We ran GFN1-xTB (tight binding) on MoSeS (P-3m1) (remark: doubtful: it relaxed to a cell whose proportions differ from the given one's by over 8%) and found that its theoretical minimum direct band gap is 1.258 eV.
When Ti₂ZnSn (Pmmm, No. 47) (at p = 6 GPa) is calculated with r²SCAN+rVV10, the volume is 16 Å³/atom.
We ran DFT-PBEsol on Zr₃O (P6₃22, No. 182) (uniaxial strain ∥ [112̄0]: -0.5%) and found that its near-Fermi-level density of states (DOS, window half-width ≈ 0.2 eV) is 0.704 states/eV per atom, its strain energy per atom is 0.215 meV/atom and its σ_uniaxial (tensile > 0) is -0.694 GPa.
When SnPbO₂ (P4mm, No. 99) (-4.5% biaxial strain in (001), no Poisson relaxation) is calculated with DFT-HSE06 (remark: doubtful: so small a gap may close between the k-points), the theoretical band-gap energy is 0.1 eV.
We ran DFT-PBE on TiCo₆Pb₃Si₃ (P3m1, No. 156) and found that its mass per unit volume is 9.585 g/cc, its mean NN distance is 2.476 Å, its a-axis length is 5.255 Å, its unit cell dimension c is 8.020 Å and its first-shell ⟨d⟩ at the Pb site is 2.654 Å.
We ran DFT-PBEsol on HgCdSTe (P3m1, No. 156) (uniaxial strain ∥ [112̄0]: -0.75%) and found that its strain energy per atom is 0.201 meV/atom and its σ_uniaxial (tensile > 0) is -0.281 GPa.
When Pb₂FeNbO₆ (P4/mmm, No. 123) ((100) plane strained biaxially by -1.5%) is calculated with DFT-PBEsol, the net magnetization is 0.3 Bohr magnetons per atom.
We ran DFT-PBEsol on ZrSi₃Ge₄ (P3m1, No. 156) and found that its volume is 23 Å³/atom.
When IrPtSi₂ (Pmn2₁, No. 31) (uniaxial strain ∥ [100]: +0.5%) is calculated with DFT-PBEsol, the near-Fermi-level density of states (DOS, window half-width ≈ 0.2 eV) is 0.131 states/eV per atom.
When CdMgTe₂ (P3m1, No. 156) is calculated with HSE06@PBE, the theoretical band-gap energy is 2.1 eV.
When fcc iron (Fm3̄m, No. 225) is calculated with DFT-PBEsol (remark: not the ground state; doubtful), the volume is 10 Å³/atom. In the lab, Fe (Fm-3m) shows a volume of 11.58 Å³/atom (diffraction).
We ran DFT-PBE on Co2NiAg (Pmm2) and found that its theoretical band-gap energy is 0.0 eV.